DFT results

Formula, Space group, Functional, Result, lab value
B20 PdGa, -, DFT-r2SCAN, longitudinal elastic wave velocity 4.75 km/s; transverse acoustic velocity 2.39 km/s; ΘD 325 K, -
Cr3C2, Pnma, r²SCAN+D4, average volume per atom 8.8 Å³/atom, volume = 8.98 Å³/atom (diffraction)
full-Heusler Ru₂VSi, -, MS2, local spin moment on V 0.85 μB, -
Eu₃Fe₅O₁₂, Ia3̄d, HSE06+D3, magnetic moment per atom 0.65 μB per atom, saturation moment per atom = 0.139 μB (garnet)
Ca₃Cr₂Si₃O₁₂, Ia3̄d, DFT-HSE06, G (polycrystalline average) 96.1 GPa; isotropic Young's modulus 240 GPa; ν_iso 0.249; C11 309 GPa; C12 85.0 GPa; C13 85.0 GPa, "shear modulus = 92 GPa (uvarovite garnet), C11 = 304 GPa (uvarovite, garnet, single crystal, 298 K), C12 = 91 GPa (uvarovite, garnet, single crystal, 298 K)"
Sr₄V₂O₄(Se₂O₅)(SeO₃)₄, Fdd2, vdW-DF2, theoretical min. direct gap 2.50 eV, "band gap = 2.66 eV (powder, UV-vis diffuse reflectance)"
rock-salt AgF, Fm-3m, HSEsol, frequency of the q = 0 transverse optical mode 181 cm⁻¹, zone-centre TO phonon = 176 cm⁻¹ (low temperature)
Ba₃InS₄Cl, I4/mcm, B3LYP, formation enthalpy -2.04 eV/atom, -
orthorhombic Sb2Se3, Pnma, OFR2, longitudinal elastic wave velocity 2.74 km/s; transverse acoustic velocity 1.46 km/s; ΘD 155 K, "Debye temperature = 177.1 K (calorimetric, PPMS relaxation calorimetry)"
Ba₂In₂Se₅, Pbca, PBE+D3, average volume per atom 30.4 Å³/atom, volume = 30.57 Å³/atom (diffraction)
monoclinic NaNiO₂, -, PBE+U, local spin moment on Ni 1.23 μB, "ordered moment = 1 μB (monoclinic Jahn-Teller distorted layered structure, powder, for Ni, neutron diffraction)"
sursassite (Mn₂Al₃Si₃O₁₁(OH)₃), -, optB86b-vdW, formation enthalpy -2.46 eV/atom, -